First-principles data

crystal  symmetry  case  functional  remark  result  lab value
chalcopyrite MgSiP<sub>2</sub>  -  -  r2SCAN+rVV10  -  κ<sub>L</sub> along a at 300 K (BTE, r2SCAN) 25.86 W/mK; component of the lattice thermal conductivity tensor along b at 300 K (DFT-r2SCAN, BTE) 25.86 W/mK; lattice contribution to the c-axis thermal conductivity at 300 K from Boltzmann transport theory at the r2SCAN level 24.68 W/mK; cutoff MFP giving half of the total lattice thermal conductivity at 300 K by the BTE with the r2SCAN meta-GGA 182.8 nm; r2SCAN-BTE orientationally averaged lattice thermal conductivity at 300 K in the isotopically pure limit 26.05 W/mK; Γ<sub>4ph</sub>/Γ<sub>total</sub> of heat-carrying phonons at 300 K (r2SCAN, BTE) 6.8 %  -
Sr<sub>2</sub>Bi<sub>2</sub>O<sub>2</sub>S<sub>3</sub>  #12  -  r2SCAN+rVV10  -  calculated bandgap 1.73 eV  -
CdMoTeO<sub>6</sub>  #113  -  r²SCAN  -  net magnetic moment μ 0.00 Bohr magnetons per atom  -
CdI2-type MgBr<sub>2</sub>  -  -  HSE06+D3  -  net magnetic moment μ 0.00 Bohr magnetons per atom  -
Mg<sub>2</sub>BiN  #63  -  HSE06  -  calculated bandgap 0.00 eV  -
TlAs3O8  P-3  -  r²SCAN  -  κ<sub>L</sub> along a at 300 K (BTE, r2SCAN) 1.57 W/mK; component of the lattice thermal conductivity tensor along b at 300 K (DFT-r2SCAN, BTE) 1.57 W/mK; lattice contribution to the c-axis thermal conductivity at 300 K from Boltzmann transport theory at the r2SCAN level 0.43 W/mK; cutoff MFP giving half of the total lattice thermal conductivity at 300 K by the BTE with the r2SCAN meta-GGA 1.8 nm; r2SCAN-BTE orientationally averaged lattice thermal conductivity at 300 K in the isotopically pure limit 1.19 W/mK; Γ<sub>4ph</sub>/Γ<sub>total</sub> of heat-carrying phonons at 300 K (r2SCAN, BTE) 27.7 %  -
CuGa<sub>5</sub>Te<sub>8</sub>  #111  -  HISS  -  calculated electronic band gap at the HISS level 1.24 eV; calculated difference between the lowest direct and fundamental band gaps (E<sub>dir</sub> − E<sub>g</sub>) in HISS 0.04 eV  -
BaCu2GeSe4  P3121  -  Boltzmann equation in r2SCAN  -  r2SCAN BTE coherent share of κ<sub>lat</sub> at 300 K 14.03 %; lattice thermal conductivity anisotropy ratio κ<sub>max</sub>/κ<sub>min</sub> at 300 K (BTE, r2SCAN) 1.03; minimum over directions of the lattice thermal conductivity κ<sub>l</sub> at 300 K from r2SCAN Boltzmann transport 1.38 W/mK; average frequency-normalised phonon linewidth at 300 K (Boltzmann transport, r2SCAN) 4.32 %; r2SCAN BTE lattice thermal conductivity at 300 K, averaged over x, y and z 1.39 W/mK  -
LiZnGe  #44  -  r²SCAN  -  atomic volume 16.4 Å³ per atom  LiZnGe (P-6m2): volume = 16.49 Å³/atom (diffraction)
Sr<sub>3</sub>Ga<sub>3</sub>SbSi<sub>2</sub>O<sub>14</sub>  #150  -  HSE06  -  heat of formation -2.56 eV per atom  -
Zr<sub>2</sub>Ir<sub>3</sub>In<sub>2</sub>  #166  (0001) surface  r²SCAN  -  surface energy γ 0.81 J/m²  -
NiIrSi  #62  -  r²SCAN  -  net magnetic moment μ 0.00 Bohr magnetons per atom  -
ordered AgAlTe<sub>1.5</sub>Se<sub>0.5</sub>  #5  -  an optimally tuned hybrid (PBE-based, with a spin-orbit correction)  -  calculated E<sub>g</sub>^dir − E<sub>g</sub> (optimally tuned hybrid) 0.00 eV  -
TlNb<sub>6</sub>Se<sub>8</sub>  #147  -  r²SCAN  -  shear modulus 53 GPa; Young's modulus E 131 GPa  -
Li<sub>3</sub>Sc<sub>2</sub>  #139  -  r²SCAN  -  Fermi velocity (RMS average) 2.54 10⁵ m/s; intraband plasma frequency for a-axis polarisation 2.87 eV; intraband plasma frequency for b-axis polarisation 2.87 eV; plasma energy along the c direction 2.39 eV  -
Al<sub>2</sub>GeSe  #122  -  HSE06  -  net magnetic moment μ 0.00 Bohr magnetons per atom  -
LaGaSe<sub>2</sub>  #6  (001) surface  r²SCAN  may be polar  surface energy γ 0.62 J/m²  -
Er<sub>3</sub>Ni<sub>2</sub>Ga<sub>4</sub>  #174  -  r2SCAN, harmonic  -  min. optical phonon freq. at Γ (DFT-r2SCAN, neg. if imag.) 82 1/cm; r2SCAN maximum zone-center phonon frequency without the nonanalytic correction 197 1/cm; r2SCAN frequency of the softest cell-doubling mode (imaginary shown as negative) 56 1/cm; max. imag. phonon freq. (r2SCAN, listed as negative, 0 if none) 0 1/cm; highest phonon frequency calculated with r2SCAN 218 1/cm; r2SCAN phonon frequency averaged over all modes 135 1/cm  -
GeS<sub>2</sub>  #122  -  r²SCAN  -  heat of formation -0.40 eV per atom  GeS2 (P21/c): formation enthalpy = -125 kJ/mol (at 298 K, by fluorine bomb calorimetry)
BaGa2I6  R3  wavelength: 400, thickness: 2000, diameter: 80, bias: 5, gap: HSE06, bands: semilocal  HSE06, with r2SCAN's spin-orbit correction  -  calculated band gap energy E<sub>g</sub> of the photodiode material 3.35 eV  -
Ca<sub>2</sub>CdAs<sub>2</sub>  #36  (130) surface  r²SCAN  -  IP 3.68 eV  -
Al5P3Se3  Pmm2  (100) surface  r²SCAN  -  surface energy γ 0.79 J/m²  -
AsIO<sub>5</sub>  #15  -  HSE06  -  heat of formation -0.42 eV per atom  -
cristobalite-type BAsO<sub>4</sub>  -  -  AMSET without the carriers' screening of phonons (r2SCAN's bands fitted to HSE06's, with spin-orbit coupling)  -  μ<sub>n</sub> at 900 K from AMSET 7 cm² V⁻¹ s⁻¹; maximum n-type power factor at 900 K (AMSET) 2.2 μW/(cm K²); AMSET-predicted Seebeck coefficient α at 900 K for 10¹⁹ cm⁻³ electron doping -350 uV/K; peak n-type ZT at 900 K with an assumed lattice thermal conductivity 0.18; electron drift mobility along the second-best axis at T = 900 K from AMSET 6 cm² V⁻¹ s⁻¹; polar optical phonon scattering rate of electrons in the pure crystal at 900 K 331.3 per ps  -